formula & symmetry & case & method & volume per atom [Å³ per atom] & observed \\
\hline
Hf6Ga2C & P4/mmm & - & MACE-MPA-0 (machine-learned potential) & 19 & - \\
PdCuGa$_{2}$ & Fm$\bar{3}$m & - & r2SCAN meta-GGA & 14 & - \\
Li$_{3}$PO$_{4}$ (lithium orthophosphate) & P$\bar{4}$3m & - & revTPSS & 15 & Li3PO4 (Pnma): volume = 9.89 Å³/atom (diffraction) \\
MgHgZn$_{2}$S$_{4}$ & R3m & - & GGA-PBEsol & 21 & - \\
Sr$_{5}$MgS$_{6}$ & C2/m & uniaxial strain ε = +2.4% along [010] & PET-OMat-S (machine-learned potential) & 27 & - \\
Ta$_{5}$VC$_{6}$ & P$\bar{3}$m1 & - & r2SCAN meta-GGA & 11 & - \\
Ba$_{4}$BiAsO$_{8}$ & Cmmm & uniaxial strain ε = +1.5% along [100] & HSE06 hybrid DFT & 17 & - \\
Rb$_{2}$LiIrI$_{4}$Br$_{2}$ & C2/m & - & GGA-PBEsol & 34 & - \\